We ran PBEsol on SnPb3Te3S (Cm) and found that its atomic volume is 31 Å³/atom. We ran rVV10 on CrMoS4Cl (P4/nmm) and found that its atomic volume is 25 Å³/atom. We ran SCAN on GaCo2Ge (Fm-3m) (+2.25% uniaxial strain along [111]) and found that its atomic volume is 12 Å³/atom. When C10H4F2O2S (Pnma) is calculated with HSE06+D3, the atomic volume is 11 Å³/atom. In the lab, it shows a volume of 11.22 Å³/atom (120 K, diffraction). When Cu2SnTe3 (Cc) (-3% uniaxial strain along [001]) is calculated with PET-OMat-S (machine-learned potential), the atomic volume is 29 Å³/atom. We ran PBEsol on SnNiCo2 (P4/mmm) and found that its atomic volume is 12 Å³/atom. We ran SevenNet-0 (machine-learned potential) on Rh6NdGe4 (P-6m2) (at 16 GPa) and found that its atomic volume is 15 Å³/atom. We ran r2SCAN+SOC on Au2GaSn2 (Cmc21) (+2.4% uniaxial strain along [010]) and found that its atomic volume is 24 Å³/atom. When Bi2PbO6 (P-31m) is calculated with r²SCAN, the atomic volume is 16 Å³/atom. We ran PBEsol on In2Pd2AgNi (P3m1) (-1% biaxial strain in the (11-20) plane) and found that its atomic volume is 16 Å³/atom. We ran r2SCAN+D3(BJ)-ATM+SOC on Xe (P63/mmc) (at 1.5 GPa) and found that its atomic volume is 49 Å³/atom. When Ca2IrAlO6 (C2/m) is calculated with r²SCAN, the atomic volume is 11 Å³/atom.